Cu₂InAlS₄ in I-4 was studied in PET-OMat-S (machine-learned potential), where its mean atomic volume equals 20.2 Å3/atom.

When unstrained LaVO4 (P21/c) is measured, the volume is 13.91 Å³/atom (diffraction). Within LDA, t-LaVO₄ (+2% biaxial strain in the (100) plane) is found to have a mean atomic volume of 15.1 Å3/atom.

Within PBEsol, ZrSe₂ in Pca2₁ is found to have a mean atomic volume of 22.5 Å3/atom.

Mg₂CdZnO₄ in P4mm was studied in PW91, where its mean atomic volume equals 11.0 Å3/atom.

Within r2SCAN, Sc₂TaBiO₈ in I-4 is found to have a mean atomic volume of 11.4 Å3/atom.

When unstrained SnO2 (P42/mnm) is measured, the volume is 11.91 Å³/atom (diffraction). Within PBEsol, cassiterite (SnO₂) (+0.8% uniaxial strain along [001]) is found to have a mean atomic volume of 12.1 Å3/atom.

Within PET-OMat-S (machine-learned potential), In4Ga4As7Sb in Amm2 (-1.6% uniaxial strain along [100]) is found to have a mean atomic volume of 27.2 Å3/atom.

Within PET-OMat-S (machine-learned potential), Ru₄GeSi₃ in R3 is found to have a mean atomic volume of 13.6 Å3/atom.

TiNbO₄ in Cmmm was studied in PBEsol, where its mean atomic volume equals 11.0 Å3/atom.

Within PBE, GaAlSb₂ in R3m (at 0.5 GPa) is found to have a mean atomic volume of 29.8 Å3/atom.

TiSiC2 in P3m1 was studied in PBE, where its mean atomic volume equals 11.8 Å3/atom.

Within PBE, KAg₂NbS₄ in I-42m is found to have a mean atomic volume of 26.0 Å3/atom.

Within GFN1-xTB (tight binding), SiGe in Imm2 (+1.6% uniaxial strain along [100]) is found to have a mean atomic volume of 23.3 Å3/atom.

Experiment gives unstrained Ni (Fm-3m) a volume of 10.94 Å³/atom (diffraction). Within PBEsol, hcp Ni in P6₃/mmc (-0.8% uniaxial strain along [1-100]) is found to have a mean atomic volume of 10.4 Å3/atom.

FePtSi in Fdd2 was studied in PBE, where its mean atomic volume equals 14.6 Å3/atom.

Measurements on InAs (F-43m) find a volume of 27.79 Å³/atom (diffraction). Within GFN1-xTB (tight binding), rock-salt InAs is found to have a mean atomic volume of 19.5 Å3/atom.

MgCoO₂ in Pmn2₁ was studied in PBEsol, where its mean atomic volume equals 11.6 Å3/atom.

Within PET-OMAD-S (machine-learned potential), Zn₂SeTe in P3m1 (-2% biaxial strain in the (10-10) plane) is found to have a mean atomic volume of 24.6 Å3/atom.

TiTa₂NbO₈ in Immm was studied in optB88-vdW, where its mean atomic volume equals 11.7 Å3/atom.

Ba₂HoVTe₅ in Cmc2₁ was studied in PBE, where its mean atomic volume equals 36.1 Å3/atom.

Measurements on Ge2N2O (Cmc21) find a volume of 13.68 Å³/atom (diffraction). Ge₂N₂O in Cmc2₁ was studied in PET-MAD-S 1.6 (machine-learned potential), where its mean atomic volume equals 13.7 Å3/atom.

Experiment gives ScPO4 (I41/amd) a volume of 10.50 Å³/atom (diffraction). Within MACE-MPA-0 (machine-learned potential), zircon-type ScPO₄ in I4₁/amd is found to have a mean atomic volume of 10.9 Å3/atom.

Within PBEsol, NaCl-type ScC is found to have a mean atomic volume of 12.5 Å3/atom.

Measurements on HAlO2 (Pmn21) find a volume of 7.05 Å³/atom (diffraction). δ-HAlO₂ in Pmn2₁ was studied in r2SCAN, where its mean atomic volume equals 7.1 Å3/atom.

Within SevenNet-0+D3(BJ) (machine-learned potential), MgBi₂TiO₆ in R-3 (+3% biaxial strain in the (0001) plane) is found to have a mean atomic volume of 12.9 Å3/atom.

Within PBEsol, Cs₂CdSnBr₅Cl in Amm2 is found to have a mean atomic volume of 34.9 Å3/atom.

Within Stillinger-Weber (force field), CdZnSSe in Pmm2 (at 1 GPa) is found to have a mean atomic volume of 23.4 Å3/atom.

Ti₃MoN₂ in Imm2 (-3% biaxial strain in the (100) plane) was studied in r2SCAN, where its mean atomic volume equals 12.1 Å3/atom.

Within rigid-ion Morse (force field), SnGeO4 in Cmmm is found to have a mean atomic volume of 10.6 Å3/atom.

As measured, GaNbO4 (C2) has a volume of 12.59 Å³/atom (diffraction). GaNbO4 in I-4m2 was studied in PBE, where its mean atomic volume equals 12.8 Å3/atom.

Ho₃GdIr₁₄C₆ in P6/mmm was studied in PBE+U, where its mean atomic volume equals 14.3 Å3/atom.

CuAu-ordered InGaSb2 in P-4m2 was studied in PBEsol, where its mean atomic volume equals 31.5 Å3/atom.